{"formula": "tetragonal PtRb2F4Cl2", "sg": "I4/mmm", "xc": "PET-MAD-S 1.6 (machine-learned potential)", "modulus of rigidity (Hill average) [GPa]": 10.35, "aggregate Young's modulus Y (VRH) [GPa]": 26.34, "stiffness matrix element C11 [GPa]": 43.75, "stiffness matrix element C12 [GPa]": 12.00, "stiffness matrix element C13 [GPa]": 10.22, "stiffness matrix element C33 [GPa]": 26.36}
{"formula": "rhombohedral NiB4", "sg": "R-3m", "case": "biaxially strained by -2% in the (0001) plane", "xc": "DFT (LDA)", "D(E) averaged from about 0.2 eV below to about 0.2 eV above E_F [states/eV per atom]": 0.163, "strain energy [meV/atom]": 7.806, "mean in-plane stress σ_∥ (positive = tensile) [GPa]": -8.771}
{"formula": "trigonal BeCdSSe", "sg": "P3m1", "xc": "DFT-r2SCAN", "reciprocal of the direction-averaged inverse hole effective mass [m0]": 0.447}
{"formula": "rhombohedral W2HfC2", "sg": "R-3m", "xc": "optB88-vdW", "D(E) averaged from about 0.2 eV below to about 0.2 eV above E_F [states/eV per atom]": 0.440}
{"formula": "tetragonal Li2Be2PBi", "sg": "P4mm", "xc": "DFT-PBEsol", "average volume per atom [Å^3/atom]": 16}
{"formula": "orthorhombic FeF4", "sg": "Cmmm", "case": "under uniaxial strain of -0.75% in the [100] direction", "xc": "MS0", "remark": "not the ground state", "magnetization M [μ_B/atom]": 0.0}
{"formula": "monoclinic CdCa4SrSe6", "sg": "C2/m", "xc": "DFT-r2SCAN", "density [g/cc]": 4.368, "mean NN distance [angstrom]": 2.917, "length of lattice vector a [angstrom]": 7.270, "lattice parameter b [angstrom]": 12.70, "length of lattice vector c [angstrom]": 7.266, "β (conventional cell) [°]": 109.0}
{"formula": "trigonal RhCaO6Cl", "sg": "P312", "xc": "DFT-PBEsol", "average volume per atom [Å^3/atom]": 12}
{"formula": "CuZnBi", "sg": "F-43m", "xc": "DFT-PBEsol", "K_0 [GPa]": 78}
{"formula": "BC8 Si", "xc": "TPSS", "average volume per atom [Å^3/atom]": 18, "measured": "volume 18.26 Å³/atom (diffraction)"}
{"formula": "W2TiAl", "sg": "P42/mmc", "xc": "DFT-PBEsol", "stiffness matrix element C33 [GPa]": 343.4, "stiffness matrix element C44 [GPa]": 80.47, "ν (Hill average)": 0.314, "polycrystalline longitudinal elastic wave velocity v_l [km/s]": 5.292, "polycrystalline shear wave velocity [km/s]": 2.756, "Θ_D (elastic) [K]": 369.9}
{"formula": "tetragonal VLaO4", "sg": "I41/a", "case": "C2/c before relaxation", "xc": "DFT-r2SCAN", "average volume per atom [Å^3/atom]": 13, "measured": "VLaO4 (P21/c): volume 13.91 Å³/atom (diffraction)"}
{"formula": "trigonal Mo2ZrS8", "sg": "P-3m1", "xc": "PBEsol+DMFT", "maximum long-time d-shell magnetic moment in the paramagnetic phase [μB]": 0.038, "max. instantaneous d moment [μB]": 1.728}
{"formula": "trigonal MoW2GeC4", "sg": "P3m1", "xc": "DFT-r2SCAN", "remark": "without LO-TO splitting", "top zone-centre optical mode [cm-1]": 723}
{"formula": "tetragonal MgRb2SiSe4", "sg": "I-42m", "xc": "mBJ", "reciprocal of the direction-averaged inverse hole effective mass [m0]": 1.786}
{"formula": "orthorhombic ZrHf3N4", "sg": "Cmmm", "xc": "DFT (LDA)", "average volume per atom [Å^3/atom]": 11}